{"formula": "CaZnGe", "sg": "No. 63", "xc": "PET-OMat-S (machine-learned potential)", "volume per atom [Å³ per atom]": 21.8}
{"formula": "D019 Fe3Sn", "sg": "No. 194", "case": "+1.2% biaxial strain in the (0001) plane", "measured": "Fe3Sn (P63/mmc): net moment = 1.7 μB/atom (at 2 K, by SQUID magnetometry, on a single crystal)", "xc": "SCAN+rVV10", "net magnetic moment μ [μ_B/atom]": 1.97}
{"formula": "Ti3Cu4Ga2", "sg": "No. 189", "xc": "PBEsol", "E_f [eV per atom]": -0.27}
{"formula": "RuRhInSn", "sg": "No. 216", "xc": "r2SCAN", "density [g/cc]": 11.01, "mean distance to the closest neighbouring atom [angstrom]": 2.777, "cell parameter a [angstrom]": 6.414, "mean In-site bond distance (CN = 8) [angstrom]": 2.777}